Computed values

DFT (PBE) predicts that Zr$_3$Si$_3$N$_8$ (R3, No. 146) (+0.8% strain applied along the [0001] axis) has a calculated minimum direct band gap of 2.437 eV.
BLYP predicts that AlIn$_2$ScO$_6$ (R3, No. 146) has a calculated minimum direct band gap of 2.465 eV.
HSE06 hybrid DFT predicts that TiZrCa$_2$O$_6$ (P4/mmm, No. 123) has a calculated minimum direct band gap of 3.603 eV.
HSE06@PBE predicts that Al$_2$YLaO$_6$ (R32, No. 155) (biaxial ε$_∥$ = -1.2%, (0001) plane) has a calculated minimum direct band gap of 6.678 eV.
PBEsol0 gives ZnHg$_2$CdS$_4$ (Cm, No. 8) (sheared by +4.5% between the [010] and [100] axes) a calculated minimum direct band gap of 1.812 eV.
DFT (PBEsol) gives TiZrPb$_2$O$_6$ (Amm2, No. 38) a calculated minimum direct band gap of 2.140 eV.
GW (G0W0 from PBE) predicts that rhombohedral AlLaO$_3$ (R-3c, No. 167) has a calculated minimum direct band gap of 5.892 eV. In the lab, it shows a band gap of 5.6 eV (single crystal, optical measurement).
DFT (PBEsol) gives BAlP$_2$ (P3m1, No. 156) a calculated minimum direct band gap of 1.211 eV.
HSE06@PBE predicts that SnMg$_2$GeO$_6$ (R3, No. 146) has a calculated minimum direct band gap of 4.309 eV.
HSE06 hybrid DFT predicts that TiAl$_2$BaO$_6$ (P4/mmm, No. 123) (lattice parameters set to BaAl$_2$ZrO$_6$ values) has a calculated minimum direct band gap of 1.643 eV.
HSE06 hybrid DFT predicts that AgRbCsAsCl$_6$ (F-43m, No. 216) (lattice parameters set to CsRbAgSbCl$_6$ values) has a calculated minimum direct band gap of 3.282 eV.
PBE0@PBE gives γ-Si$_3$N$_4$ (Fd-3m, No. 227) a calculated minimum direct band gap of 5.445 eV. As measured, it has a band gap of 4.85 eV (powder, soft X-ray emission and absorption).
HSE06@PBE predicts that orthorhombic SiS2 (Ibam) has a calculated minimum direct band gap of 4.115 eV.
revPBE predicts that alpha-VNaO$_3$ (biaxial ε$_∥$ = -2%, (001) plane) has a calculated minimum direct band gap of 3.221 eV. Experiment gives unstrained VNaO3 (C2/c) a band gap of 3.1 eV (powder, 295 K, diffuse reflectance).
DFT (PBE) predicts that NiF2 (P42/mnm) (on the lattice of MnF2) has a calculated minimum direct band gap of 1.193 eV.
GW (G0W0 from PBE) predicts that GaInY$_2$O$_6$ (P-6m2, No. 187) (under 16 GPa pressure) has a calculated minimum direct band gap of 4.779 eV.